compound & symmetry & system & functional & calculated E_gap [eV] & lab value \\
\hline
LaSi2TaO8 & I-4m2 & (100) surface, 3.4 Å film & PBE0@PBE & 4.5 & - \\
ordered InP0.4As0.6 & R3m & (11-20) surface plane, film thickness 8.6 Å & PBE+D3(BJ) & 1.1 & InP0.4As0.6 (alloy, F-43m): band gap 0.79 eV (film, 77 K, photoluminescence) \\
AlIn5N6 & P31m & - & HSE06+D3(BJ) & 1.3 & - \\
scandium nitride ScN & - & (001)-cut slab, thickness ≈ 9 Å, In substituted for the outermost Sc & HSEsol & 1.2 & - \\
ordered AlP0.5As0.5 & P3m1 & (11-20) surface plane, film thickness 9.8 Å & PBE+D4 & 1.7 & - \\
rock-salt PbSe & - & (110) surface plane, film thickness 4.4 Å & PBE & 1.5 & bulk PbSe (Fm-3m): band gap 0.28 eV (300 K) \\
In2AlBP4 & Cm & - & PBEsol0 & 1.5 & - \\
zinc-blende Si0.5Ge0.5 & - & (110) surface plane, H-terminated 21.8 Å slab & PBE0@PBE & 2.0 & Si0.5Ge0.5 (alloy, amorphous): optical gap 1.43 eV (film, hydrogenated a-Si,Ge:H, about 50 at.% Ge, magnetron sputtered, Tauc plot) \\